Calculated properties

Task: estimate the DFT-r2SCAN result for WTeO₆ in R32 (2/2 SL).
Answer: average electron effective mass 0.51 m₀

Task: estimate the DFT-PBEsol result for Na2TaNbO6 in Pmm2 (1 + 1 superlattice).
Answer: average electron effective mass 0.45 m₀

Task: estimate the DFT-r2SCAN result for Mg₂CdZnSe₂S₂ in Cm (4/4 SL) (remark: doubtful).
Answer: average electron effective mass 0.27 m₀

Task: estimate the revPBE result for InGaAl2P4 in P-4m2 (1 + 1 superlattice).
Answer: average electron effective mass 0.20 m₀

Q: What does DFT-PBE give for GaAlAsP in Pc (2/2 SL)?
A: The average electron effective mass is 0.12 m₀.

Task: estimate the GLLB-SC result for SiGeO₄ in F-43m (1/1 SL).
Answer: average electron effective mass 0.54 m₀

Q: What does DFT-PBEsol give for lithium tantalum niobium oxide (Li₂TaNbO₆) in R3 (remark: doubtful)?
A: The average electron effective mass is 1.39 m₀.

Q: What does DFT-PBEsol give for Zn₄Se₂TeS in Pm (1/1 SL)?
A: The average electron effective mass is 0.12 m₀.

Task: estimate the DFT-PBEsol result for gallium indium nitride (Ga₂InN₃) in P3m1.
Answer: average electron effective mass 0.07 m₀

Task: estimate the DFT-PBE result for Al₃Ga₃P₂As₂Sb₂ in Pm (1/1 SL).
Answer: average electron effective mass 0.16 m₀

Q: What does GLLB-SC give for Sn₂Ge₂SSe₂Te in Pm (2/2 SL)?
A: The average electron effective mass is 0.49 m₀.

Task: estimate the DFT (LDA) result for WMoSe₂S₂ in P-6m2 (2/2 SL).
Answer: average electron effective mass 0.62 m₀

Q: What does DFT (LDA) give for Sn₄SSeTe₂ in Pm (remark: doubtful)?
A: The average electron effective mass is 0.21 m₀.

Q: What does DFT-PBE give for SiGeN2O in Cm (1 + 1 superlattice)?
A: The average electron effective mass is 0.45 m₀.

Task: estimate the DFT-PBEsol result for anti-Ruddlesden–Popper Ca₄As₂O in I4/mmm.
Answer: average electron effective mass 0.25 m₀

Task: estimate the DFT-PBE result for wurtzite CdTe.
Answer: average electron effective mass 0.06 m₀
Experimentally, CdTe (zincblende, F-43m) has an electron mass of 0.11 m_e (300 K).

Task: estimate the PBEsol+D3(BJ) result for cubic perovskite AlLaO₃.
Answer: average electron effective mass 0.51 m₀

Q: What does DFT-PBE give for cubic SrTiO₃?
A: The average electron effective mass is 0.56 m₀.
Measurements on it find an electron mass of 1.8 mₑ (roughly, a density-of-states mass, at light doping, below 9 K, from the electronic specific heat, on Nb-doped single crystals).

Task: estimate the revPBE result for MgZnSi₂O₆ in P2/m (2/2 SL) (remark: doubtful: it relaxed to a cell whose proportions differ from the given one's by over 8%).
Answer: average electron effective mass 0.36 m₀

Task: estimate the DFT-PBE result for cadmium thiogallate (CdGa₂S₄).
Answer: average electron effective mass 0.22 m₀
When it is measured, the electron mass is 0.19 m_e (single crystal, in the basal plane, 10 K, analysis of measured exciton spectra).

Task: estimate the DFT-PBEsol result for cesium rubidium gold telluride (CsRbAu₂Te₂) in P2/m (2/2 SL).
Answer: average electron effective mass 0.37 m₀

Q: What does DFT-PBE give for Cs₂Na₂TeS in P4mm (1/1 SL)?
A: The average electron effective mass is 0.25 m₀.

Q: What does RPBE+U give for hexagonal Gd2O3 in P-3m1?
A: The average electron effective mass is 0.76 m₀.

Task: estimate the DFT-PBEsol result for BiTeF in P6₃mc.
Answer: average electron effective mass 0.27 m₀

Task: estimate the DFT-PBEsol result for Mg2SnGeO6 in Cm (1 + 1 superlattice).
Answer: average electron effective mass 0.26 m₀

Task: estimate the r2SCAN+D3(BJ) result for In3GaTeSeS2 in P3m1 (2 + 2 superlattice).
Answer: average electron effective mass 0.16 m₀

Q: What does PBE+D3(BJ) give for rubidium sodium lithium selenide (RbNaLi₂Se₄) in P-3m1 (2/2 SL)?
A: The average electron effective mass is 0.53 m₀.

Task: estimate the DFT-PBEsol result for lead hafnium zirconium oxide (Pb₂HfZrO₆) in P4mm (1/1 SL).
Answer: average electron effective mass 0.32 m₀

Task: estimate the DFT-r2SCAN result for CuAu-ordered AlGaN2 in P-4m2 (1 + 1 superlattice).
Answer: average electron effective mass 0.26 m₀

Task: estimate the LDA+U result for tetragonal PbTiO₃ (remark: doubtful).
Answer: average electron effective mass 1.13 m₀

Task: estimate the DFT-r2SCAN result for NaCl-type CsBr.
Answer: average electron effective mass 0.39 m₀

Task: estimate the PBE+D3 result for Al₂AsP in P-4m2 (remark: doubtful).
Answer: average electron effective mass 0.33 m₀